Calculated properties

[PET-OMat-S (machine-learned potential)] Ca2SnGe (space group Amm2): shear modulus (Hill average) = 22.69 GPa, Young's modulus (Hill average) = 57.30 GPa, Poisson's ratio (Hill average) = 0.263, longitudinal speed of sound in a polycrystal = 4.190 km/s, transverse speed of sound in a polycrystal = 2.377 km/s, elastic Debye temperature = 258.9 K
[GGA-PBEsol] monoclinic CdCN2 (space group C2/m): volume = 13.1 Å³ per atom [experimental value: CdCN2 (R-3m): volume 13.10 Å³/atom (diffraction)]
[GGA-PBE] rhombohedral Y2ScAlN4(11-20) slab (space group R3m), slab thickness = 8.2 Å: electron affinity = 2.40 eV
[GGA-PBE] NiAs-type PtSn, substitutional Au on the Pt site, 1 in every 16 substituted: density of states within about 0.4 eV of the Fermi level = 0.365 states/eV per atom